Computed values

[PBEsol] Cd3HgSeTe3 (space group Cm) (remark: without LO-TO splitting): highest-frequency Γ mode without LO–TO splitting = 178 1/cm
[vdW-DF-cx] IrCo5Al6 (space group Cmmm): electronic density of states near the Fermi level (within about 0.4 eV) = 0.454 states/eV per atom
[HSE06] Hf₆MnSn₂ (space group P6̄2m), bismuth atom occupying a tin lattice site, 1 out of 6 (remark: doubtful): substitution energy E_sub = 0.57 eV
[r²SCAN] VMo4Ge3 (space group C2/c), neutral Ge vacancy (next to 2 Ge and 8 Mo), 32-atom cell: electronic density of states near the Fermi level (within about 0.4 eV) = 0.654 states/eV per atom
[r²SCAN] Ta₈V (space group I4/mmm): volume = 17.6 Å³/atom
[PBEsol] Co (space group R-3m): volume = 10.8 Å³/atom [measured: Co (Fm-3m): volume 11.13 Å³/atom (291 K, diffraction)]
[HSE06] PdNi₂Si₂ (space group P4/mbm): computed electronic band gap = 0.00 eV
[AM05] HfTi₂Ga₂ (space group P4/mbm), mercury atom occupying a gallium lattice site, x_Hg = 25%: electronic density of states near the Fermi level (within about 0.4 eV) = 1.075 states/eV per atom